| Formula | Space group | Theory | Atomic volume [A^3/atom] | expt. |
|---|---|---|---|---|
| cristobalite-type BPO4 | I-4 | PBE+D3 | 10.6 | volume = 10.38 Å³/atom (diffraction) |
| Heusler Fe$_2$VSn | - | r2SCAN+D3 | 13.5 | volume = 13.23 Å³/atom (diffraction) |
| calcite-type CoCO$_3$ | - | vdW-DF2 | 10.0 | volume = 9.39 Å³/atom (diffraction) |
| tetragonal BiOI | - | PBE+D3 | 24.4 | volume = 24.16 Å³/atom (diffraction) |
| millerite (NiS) | R3m | AM05 | 13.2 | volume = 13.96 Å³/atom (diffraction) |
| EuZnGeS4 | Fddd | BLYP | 25.0 | volume = 23.04 Å³/atom (296 K, diffraction) |
| Ag2Mo2O7 | P-1 | LDA | 12.3 | volume = 13.36 Å³/atom (diffraction) |
| LaCuOS | P4/nmm | PBE+D3 | 16.4 | volume = 17.00 Å³/atom (diffraction) |
| CsBi$_4$Te$_6$ | C2/m | vdW-DF-cx | 36.3 | volume = 36.49 Å³/atom (293 K, diffraction) |
| Gd$_5$Si$_3$ | P6$_3$/mcm | PBE+D3 | 24.4 | volume = 25.19 Å³/atom (diffraction) |
| Fe$_2$Mo$_3$O$_8$ | P6$_3$mc | r2SCAN | 11.0 | volume = 11.20 Å³/atom (diffraction) |
| cubic diamond (C) | - | LDA | 5.5 | volume = 5.67 Å³/atom (313 K, diffraction) |
| vacancy-ordered double perovskite Cs$_2$SnI$_6$ | - | B3LYP | 52.2 | volume = 43.67 Å³/atom (293 K, diffraction) |
| rock-salt CoO | Fm-3m | r2SCAN+rVV10 | 9.4 | volume = 9.68 Å³/atom (diffraction) |
| RbAuI$_3$ | C2/m | revPBE+D3 | 39.5 | volume = 40.85 Å³/atom (295 K, diffraction) |
| wurtzite GaN | P63mc | r2SCAN | 11.4 | volume = 11.52 Å³/atom (diffraction) |